Computed values

With G0W0@HSE06, we obtain for calcite-type GaBO₃ (#167) (on the r2SCAN structure) a calculated smallest direct gap of 7.76 eV. With QSGW, we obtain for diamond cubic Si (#227) (on the r2SCAN structure) a calculated smallest direct gap of 3.59 eV. In the lab, it shows a smallest direct gap of 3.4 eV (298 K, at Γ). Calculations on spinel Yb₂CdS₄ (on the r2SCAN structure) with DFT-HSE06 yield a calculated smallest direct gap of 2.13 eV. In experiments on it, the optical gap is 2.5 eV (spinel, approximate, optical absorption). With r2SCANh, we obtain for alpha-Bi₂O₂(SeO₃) (#39) a calculated smallest direct gap of 4.25 eV. With B3LYP, we obtain for SmAlO3 (Pnma) (remark: 4f levels left out) a calculated smallest direct gap of 6.80 eV. With r2SCAN+rVV10, we obtain for NbBr₅ (niobium bromide) (#2) a calculated smallest direct gap of 1.83 eV. With CAM-B3LYP, we obtain for T′-phase Nd₂CuO₄ (on the r2SCAN+U structure) (remark: 4f levels left out) a calculated smallest direct gap of 5.83 eV. Calculations on zircon-type HoVO₄ with DFT-PBE (remark: 4f levels left out) yield a calculated smallest direct gap of 2.90 eV. As measured, it has a band gap of 3.79 eV (optical absorption).